Compound & Symmetry & Case & expt. & Method & Remark & Result \\
\hline
NbBiPb$_{2}$O$_{6}$ & Amm2 & biaxially strained by -2% in the (010) plane & - & MACE-MPA-0 (machine-learned potential) & - & volume 17.2 Å3/atom \\
cubic perovskite strontium tin oxide & - & - & - & rigid-ion Morse (force field) & - & shear modulus (VRH average) 92.95 GPa; VRH Young's modulus 232.4 GPa; elastic stiffness c11 288.3 GPa; elastic stiffness c12 88.61 GPa; elastic stiffness c44 88.62 GPa \\
trigonal ordered ReS1.5Se0.5 & P3m1 & - & - & DFT (PBE) & - & electronic density of states at the Fermi level N(E$_{F}$) 0.950 states/eV per atom; maximum local spin moment 0.000 Bohr magnetons \\
ordered Zr$_{0.5}$Hf$_{0.5}$O$_{2}$ & P$\bar{4}$m2 & biaxially strained by -2% in the (001) plane & - & DFT (PBEsol) & - & relative change in the (001) interplanar spacing 0.961 % \\
tungsten disulphide (WS$_{2}$) & - & sheet, ε$_{biax}$ = +0.75% in plane & - & revPBE & - & electron affinity χ 3.89 eV \\
CuPt-ordered GaAlAs2 & R3m & +3% uniaxial strain along [0001], other dimensions held & - & CHGNet 0.3.0 (machine-learned potential) & - & min. optical phonon freq. at Γ (imag. as negative) 34.35 1/cm \\
TaTiCN & P4/mmm & - & - & AM05 & doubtful: it includes the strain energy of another functional's geometry & formation energy -1.20 eV per atom \\
ordered In$_{0.75}$Ga$_{0.25}$Sb$_{0.25}$P$_{0.75}$ & R3m & biaxially strained by -1% in the (0001) plane & - & GW (G0W0@PBE) & - & calculated bandgap energy 0.55 eV \\
AlGaNP & Pmm2 & - & - & DFT (r2SCAN) & - & formation energy -0.60 eV per atom \\
SnSi5C6 & P3m1 & - & - & GFN1-xTB (tight binding) & without LO-TO splitting & highest optical phonon frequency at Γ 866 1/cm \\
Te & Pm-3m & -2% biaxial strain in the (001) plane & unstrained Te (rhombic (as listed), metallic): density 6.25 g/cm³ & DFT-LDA & - & density 7.030 g/cc; mean distance to the closest neighbouring atom 3.077 Å; shortest Te nearest-neighbour distance 3.077 Å; longest Te–neighbour distance in the first coordination sphere 3.183 Å; relative change in the (001) interplanar spacing 1.379 % \\
NbLiS$_{3}$ & R$\bar{3}$ & -0.75% [1$\bar{1}$00] uniaxial strain & - & DFT (PBEsol) & - & direction-averaged hole mass m$_{h}$ (harmonic mean) 0.734 m_0; total energy per atom referenced to zero strain 0.276 meV/atom; uniaxial stress (tension positive) -0.540 GPa \\
NiAs-type vanadium monophosphide & - & - & - & DFT (PBEsol) & - & DOS within ~0.4 eV of E$_{F}$ 0.606 states/eV per atom \\
WGeSi & I4mm & under +3.38% shear between [100] and [001] & - & DFT (PBE) & - & DOS within ~0.2 eV of E$_{F}$ 0.187 states/eV per atom; Fermi velocity averaged over the Fermi surface 4.764 10⁵ m/s; total energy per atom referenced to zero strain 8.832 meV/atom; shear stress 5.695 GPa \\
NbTa$_{2}$PS$_{10}$ & Pmm2 & - & - & DFT-LDA & doubtful: the cell's symmetry or starting geometry may have kept it from a lower structure & volume 20.9 Å3/atom \\
Ni$_{2}$CoMn & Pmmm & +1.5% [010] uniaxial strain & - & DFT (PBE) & - & longest Co–neighbour distance in the first coordination sphere 2.540 Å; strain averaged over the two transverse directions -0.595 % \\
MgZn4O5 & P3m1 & +2% uniaxial strain along [1-100] & - & PET-OMat-S (machine-learned potential) & - & total energy per atom referenced to zero strain 1.934 meV/atom; uniaxial stress (tension positive) 2.549 GPa \\
HfTiCN & R3m & +0.5% [11$\bar{2}$0] uniaxial strain & - & DFT (PBE) & - & volume 11.1 Å3/atom \\
VNbTa & Imma & biaxially strained by -1.5% in the (001) plane & - & DFT (PBE) & - & total energy per atom referenced to zero strain 6.661 meV/atom; avg. in-plane stress (+ = tension) -4.116 GPa \\
antifluorite Mg2Sn & Fm-3m & at 8 GPa & Mg2Sn (Fm-3m) at ambient pressure: volume 25.80 Å³/atom (diffraction) & DFT (r2SCAN) & - & volume 22.5 Å3/atom \\
Al$_{2}$InN$_{3}$ & Cm & biaxially strained by +1% in the (010) plane & - & MS2 & - & calculated smallest valence-to-conduction band gap at the same k-point 1.631 eV \\
AsPSe$_{3}$ & C2/m & - & - & PBE+D3(BJ) & - & bulk elastic modulus 34 GPa \\
AgYO$_{2}$ & P6$_{3}$/mmc & - & - & DFT (r2SCAN) & without LO-TO splitting & highest optical phonon frequency at Γ 650 1/cm \\
lithia (Li$_{2}$O) & Pn$\bar{3}$m & under 2 GPa & Li2O (Fm-3m) at ambient pressure: volume 8.23 Å³/atom (diffraction) & PBE+D3(BJ) & - & volume 11.2 Å3/atom \\
indium(III) antimonide (InSb) & - & - & Knoop hardness 223 kgf/mm² (zincblende, 300 K), longitudinal speed of sound 3.8 km/s, transverse speed of sound 1.91 km/s (293 K), Debye temperature 207 K & PBE+D3(BJ) & - & Vickers hardness H$_{V}$ from an empirical formula 3.033 GPa; longitudinal sound speed in the polycrystalline material 3.504 km/s; polycrystalline shear wave velocity 1.882 km/s; Debye temperature from elastic constants 191.9 K \\
ordered Mg$_{0.5}$Cd$_{0.5}$Se & R3m & - & - & DFT-LDA & - & calculated bandgap energy 1.33 eV \\
ordered GeS$_{0.5}$Se$_{0.5}$ & P4/mmm & - & - & PET-OMat-S (machine-learned potential) & - & elastic stiffness c44 20.92 GPa; Poisson's ratio (Voigt–Reuss–Hill average) 0.286; longitudinal sound speed in the polycrystalline material 4.812 km/s; polycrystalline shear wave velocity 2.635 km/s; Debye temperature from elastic constants 314.5 K \\
zinc(II) oxide (ZnO) & - & -0.75% [11$\bar{2}$0] uniaxial strain & ZnO (P63mc): highest zone-centre phonon 552 cm⁻¹ (the silent B1 mode, at 10 K, by inelastic neutron scattering, on a single crystal) & PET-OMat-S+D3(BJ) (machine-learned potential) & without LO-TO splitting & highest optical phonon frequency at Γ 532 1/cm \\
calcium difluoride (CaF$_{2}$) & Fm$\bar{3}$m & biaxially strained by +1% in the (001) plane & unstrained CaF2 (Fm-3m): smallest direct gap 12.1 eV (far-UV reflectance) & DFT (PBEsol) & - & calculated smallest valence-to-conduction band gap at the same k-point 7.017 eV \\
ordered AlP$_{0.5}$As$_{0.5}$ & R3m & - & - & GFN1-xTB (tight binding) & - & min. optical phonon freq. at Γ (imag. as negative) 66.56 1/cm \\
Hf$_{5}$SiN$_{8}$ & F$\bar{4}$3m & - & - & DFT (PBE) & - & conduction-band effective mass 1.25 m_0 \\
YGaAl2N4 & C2/m & -0.5% uniaxial strain along [100] & - & LAK & doubtful: it relaxed to a cell whose proportions differ from the given one's by over 8% & direction-averaged hole mass m$_{h}$ (harmonic mean) 0.491 m_0; total energy per atom referenced to zero strain 0.339 meV/atom; uniaxial stress (tension positive) -1.821 GPa \\